Computed values

formula & symmetry & system & theory & remark & result & lab value \\
\hline
full-Heusler MnCo2Al & - & - & WC & - & heat of formation -0.4 eV per atom & MnCo2Al (alloy, Pm-3m): formation enthalpy = -110.4 kJ/mol (298 K, high-temperature direct synthesis calorimetry) \\
WCo4Cu & No. 216 & - & PBEsol & doubtful: two programs disagree under PBEsol & 589 nm extinction coefficient 4.424; 193 nm extinction coefficient 2.338 & - \\
MnCu2Ag2ZnAl2 & P4/mmm & 2 + 2 superlattice & PET-OMat-S (machine-learned potential) & - & mean atomic volume 15 A^3/atom & - \\
CoPd3 & P63/mmc & - & AM05 & - & total magnetic moment per atom 0.8 μB per atom & CoPd3 (alloy, Fm-3m): saturation moment per atom = 0.85 μB (magnetic induction) \\